First-principles data

With HSEsol, we obtain for LuInGa2O6 (space group P-3m1) (on the lattice of ScInGa2O6) a calculated minimum direct band gap of 4.039 eV.
With GGA-PBE, we obtain for HfSiC2 (space group P63mc) (remark: without LO-TO splitting) a highest-frequency Γ mode without LO–TO splitting of 800 cm⁻¹.
With MACE-MPA-0 (machine-learned potential), we obtain for In2GaSb2As (space group Imm2, orthorhombic) an elastic-constant Debye temperature TD of 205.8 K.
Calculations on HfO2 (space group Pca2_1, orthorhombic) ((010) in-plane biaxial strain of +0.8%) with PET-OMat-S (machine-learned potential) yield a ΔE vs. the undeformed cell of 1.689 meV atom⁻¹ and a ⟨σ∥⟩ (tension positive) of 2.924 GPa.
Calculations on InBGaAl2As5 (space group R3m, rhombohedral) (at the lattice parameters of InBGaAl2P5) with GGA-PBEsol yield an average nearest-neighbor distance ⟨dNN⟩ of 2.278 Å and an As-site bond distance averaged over the first neighbor shell of 2.336 Å.
With PET-MAD-S 1.6 (machine-learned potential), we obtain for Y2In5N7 (space group R-3m, rhombohedral) a lowest zone-centre optic mode frequency (negative when imaginary) of 54.17 cm⁻¹.
Calculations on Cr2NiCAs (space group Amm2) with GGA-PBE yield a total magnetic moment per atom of 0.00 μ_B/atom.
Calculations on B2 NiAl (space group Pm-3m) (+1% uniaxial strain along [111]) with EAM (force field) yield a volume of 11.4 Å3/atom. Experimentally, unstrained NiAl (Pm-3m) has a volume of 11.96 Å³/atom (diffraction).